First-principles data

Calculations on In3Al2As3Bi2 (R3m) with vdW-DF-cx (remark: doubtful: it includes the strain energy of another functional's geometry) yield a ΔHf of -0.06 eV/atom. With GGA-PBE, we obtain for SnTiSr2O6 (Fm-3m) (remark: doubtful: it includes the strain energy of another functional's geometry) a ΔHf of -2.58 eV/atom. Calculations on GaP (R-3m) with WC (remark: doubtful: it includes the strain energy of another functional's geometry) yield a total energy per atom referenced to the zinc-blende (B3) structure of 128.4 meV per atom. In experiments on unstrained RuSi (P213), the band gap is 0.26 eV (electrical transport). Calculations on FeSi-type RuSi (-1.5% [111] uniaxial strain) with GGA-PBEsol yield a computed energy band gap of 0.20 eV. Calculations on ordered Sc0.5Ga0.5N (P3m1) (sheared by +3.6% between the [11-20] and [0001] axes) with DFT-LDA yield an average electron effective mass of 0.27 mₑ. With PET-OMat-S (machine-learned potential), we obtain for Ni3CoGeSi (P3m1) (remark: without LO-TO splitting) an ω_max(Γ) of 364 cm-1. Calculations on Zr4GeSb7 (Pm) (-1.6% biaxial strain in the (001) plane) with GGA-PBEsol yield a mean atomic volume of 22.3 Å^3/atom. With DFT-LDA, we obtain for ZrSrO3 (Amm2) a wavenumber of the lowest-lying optical phonon at the Brillouin zone centre (negative if imaginary) of -34.81 cm-1. Calculations on YCu (Pm-3m) with GGA-PBE (remark: without LO-TO splitting) yield an ω_max(Γ) of 139 cm-1. Calculations on FeB-type HfSi with r²SCAN yield a DOS near EF (about ±0.2 eV) of 0.210 states/eV per atom. With DFT-LDA, we obtain for ZnSnCaO3 (P4mm) (under 4 GPa pressure) a computed energy band gap of 0.22 eV. With HSE06@PBE, we obtain for spinel Ga2ZnO4 (+3.6% [111] uniaxial strain, lateral dimensions fixed) a computed minimum direct band gap of 4.035 eV. Calculations on MoReO6 (P4/mmm) ((001) in-plane biaxial strain of +1%) with GGA-PBEsol yield a DOS near EF (about ±0.2 eV) of 0.155 states/eV per atom. Calculations on ordered AlP0.5As0.5 (P-4m2) with PW91 yield a hole eff. mass (directional harmonic avg.) of 0.297 mₑ. Experiment gives Rb2Se (Fm-3m) a = 8.01 Å (quoted from the D'Ans-Lax handbook) and a density of 3.22 g/cm³. Calculations on antifluorite Rb2Se (Fm-3m) with r²SCAN yield an a-axis length of 8.052 Å, a crystal density of 3.179 g/cm³ and an average nearest-neighbor distance of 3.487 Å. With revPBE, we obtain for ordered Sn0.5Si0.5S2 (F-43m) (remark: without LO-TO splitting) an ω_max(Γ) of 404 cm-1.